Computed values

Ti2ZrTa2Si5 (space group R3m)
functional: PET-OMAD-S (machine-learned potential)
Voigt–Reuss–Hill shear modulus: 45.51 GPa
Young's modulus (Voigt–Reuss–Hill average): 122.4 GPa
c11: 198.1 GPa
c12: 82.20 GPa
c13: 119.0 GPa
c33: 145.6 GPa

trigonal As2Be2Ca (space group P-3m1)
functional: MACE-MPA-0 (machine-learned potential)
Voigt–Reuss–Hill shear modulus: 40.53 GPa
Young's modulus (Voigt–Reuss–Hill average): 102.9 GPa
c11: 150.9 GPa
c12: 41.16 GPa
c13: 36.34 GPa
c33: 138.9 GPa

trigonal ordered In0.25Ga0.75Sb (space group P3m1)
functional: PBEsol
remark: doubtful
Voigt–Reuss–Hill shear modulus: 25.05 GPa
Young's modulus (Voigt–Reuss–Hill average): 64.04 GPa
c11: 82.19 GPa
c12: 35.66 GPa
c13: 23.61 GPa
c33: 103.3 GPa

orthorhombic Hg6SSeTe4 (space group C222)
functional: Stillinger-Weber (force field)
Voigt–Reuss–Hill shear modulus: 15.95 GPa
Young's modulus (Voigt–Reuss–Hill average): 43.00 GPa
ν_VRH: 0.348
longitudinal sound velocity vl (polycrystalline): 2.904 km/s
polycrystalline shear wave velocity: 1.403 km/s
θD^el: 149.2 K

cubic Au2Pb (space group Fd-3m)
functional: PBEsol
remark: doubtful: differences from other cells or methods may come from unequal k-meshes, smearings or other settings
Voigt–Reuss–Hill shear modulus: 22.75 GPa
Young's modulus (Voigt–Reuss–Hill average): 63.67 GPa
c11: 128.4 GPa
c12: 94.03 GPa
c44: 27.43 GPa

tetragonal O3W (space group P4/nmm)
functional: PET-MAD-S 1.6 (machine-learned potential)
Voigt–Reuss–Hill shear modulus: 85.61 GPa
Young's modulus (Voigt–Reuss–Hill average): 215.0 GPa
c11: 308.7 GPa
c12: 168.5 GPa
c13: 82.62 GPa
c33: 156.7 GPa

monoclinic CdO6Sr2Te (space group C2/m)
functional: SevenNet-0+D3(BJ) (machine-learned potential)
Voigt–Reuss–Hill shear modulus: 32.30 GPa
Young's modulus (Voigt–Reuss–Hill average): 88.55 GPa
ν_VRH: 0.371
longitudinal sound velocity vl (polycrystalline): 5.083 km/s
polycrystalline shear wave velocity: 2.305 km/s
θD^el: 321.3 K

cubic BP (space group Fm-3m)
functional: SevenNet-l3i5 (machine-learned potential)
Voigt–Reuss–Hill shear modulus: 89.45 GPa
Young's modulus (Voigt–Reuss–Hill average): 201.2 GPa
c11: 226.3 GPa
c12: 20.80 GPa
c44: 81.55 GPa
experiment: BP (F-43m): shear modulus = 136 GPa, Young's modulus = 362 GPa (polycrystal, nanoindentation)

tetragonal HfKLiN2 (space group P-4m2)
functional: PET-OMat-S (machine-learned potential)
Voigt–Reuss–Hill shear modulus: 24.21 GPa
Young's modulus (Voigt–Reuss–Hill average): 63.86 GPa
c11: 139.5 GPa
c12: 62.27 GPa
c13: 21.52 GPa
c33: 77.84 GPa

monoclinic Bi2Hf4LiNaO12 (space group Pm)
functional: MACE-MPA-0 (machine-learned potential)
Voigt–Reuss–Hill shear modulus: 76.20 GPa
Young's modulus (Voigt–Reuss–Hill average): 193.0 GPa
ν_VRH: 0.266
longitudinal sound velocity vl (polycrystalline): 5.300 km/s
polycrystalline shear wave velocity: 2.991 km/s
θD^el: 419.1 K

rhombohedral CdO2Sr (space group R-3m)
functional: PBE
Voigt–Reuss–Hill shear modulus: 31.62 GPa
Young's modulus (Voigt–Reuss–Hill average): 85.65 GPa
c11: 157.3 GPa
c12: 82.97 GPa
c13: 62.86 GPa

tetragonal MgSrTe2 (space group P4/mmm)
functional: PBEsol
Voigt–Reuss–Hill shear modulus: 23.50 GPa
Young's modulus (Voigt–Reuss–Hill average): 58.98 GPa
c11: 71.01 GPa
c12: 34.01 GPa
c13: 15.36 GPa
c33: 89.88 GPa